* orthorhombic ordered Sn0.25Si0.75O2 in Immm, #71, neutral vacant O site (Va_O) (site 2 of 3), 36-atom host supercell: PBE0@PBE theoretical maximum bandgap in the neighbourhood of the Fermi energy 5.076 eV, theoretical HOMO-LUMO gap 5.076 eV
* orthorhombic Al2 As2 Ga1 P1 in Imm2, #44: HSE06@PBE theoretical lowest direct bandgap 2.282 eV
* triclinic ordered AsSbSe1.25S0.25Te1.5 in P-1, #2: PBE+D3(BJ) enthalpy of mixing ΔH_mix from the C2/m end members As2Sb2S3Te3 and As2Sb2Se3Te3 2.240 meV/atom
* Co3NiSi4 in R3, neutral Si vacancy (next to 6 Co, 1 Ni and 6 Si), 32-atom cell: RPBE (remark: doubtful: the average over energy may be far from the value at the Fermi level itself, and can even change the other way) N(E) within ~0.4 eV of E_F 0.380 states/eV per atom
* Mo3CrN4 in P-3m1, (10-10) surface, 9.8 Å film: DFT (LDA) (remark: doubtful: it includes the strain energy of another functional's geometry) specific surface energy 2.52 J m⁻²
* WMoN2 in P3m1, neutral C interstitial, 36-atom cell: DFT-r2SCAN N(E) within ~0.4 eV of E_F 0.414 states/eV per atom
* hcp palladium in P63/mmc, #194, (10-10) surface, 9.6 Å slab: DFT-r2SCAN specific surface energy 1.48 J m⁻²; vs experimental value: Pd (fcc, Fm-3m): mean surface energy = 2.1 J/m²
* tetragonal Cu2 Hg1 Se4 Si1 in I-4, #82, Ge substituting for Si (Ge_Si), substitution level 1/4: DFT-PBEsol lattice parameter a 5.642 Å, c-axis length 11.31 Å, average distance from the dopant site to its 4 nearest neighbors 2.427 Å, volume change per atom 0.869 %
* monoclinic ordered NbAs1.5P0.5 in Cm, #8, (010) surface, 10.0 Å slab: DFT-r2SCAN ⟨d_NN⟩ 2.536 Å, slab thickness d between the centres of the outermost atoms 8.670 Å, minimum atomic pair distance r_min 2.423 Å
* monoclinic yttrium aluminum gallium nitride (YAl4GaN6) in C2, #5: MACE-MPA-0 (machine-learned potential) bulk modulus 208 GPa
* Mg2Si in Fm-3m, neutral Mg vacancy, 24-atom cell: SCAN theoretical maximum bandgap in the neighbourhood of the Fermi energy 0.543 eV, theoretical HOMO-LUMO gap 0.000 eV; vs experimental value: undoped Mg2Si (Fm-3m): band gap = 0.71 eV (polycrystal)
* MgZnSe2 in R3m, (11-20) surface, 8.3 Å film: DFT-PBE theoretical E_gap 2.23 eV
* tetragonal lithium cobalt phosphate in I-4, #82, (100) surface, 9.5 Å slab: WC electron affinity (EA) 5.13 eV
* orthorhombic Ge2 Si3 Sn1 in Imm2, #44, (100) surface, 4.0 Å layer with hydrogen surface passivation: DFT-PBEsol γ (relative to bulk and molecular H2) 0.243 J m⁻²
* tetragonal copper arsenide (Cu2As) in P4/nmm, #129, (001) surface, 17.8 Å slab: DFT-PBE (remark: doubtful) specific surface energy 0.61 J m⁻²
* PbBr2 in P3m1, neutral Pb interstitial, 36-atom cell, Br-rich: rVV10 ΔE_f 5.02 eV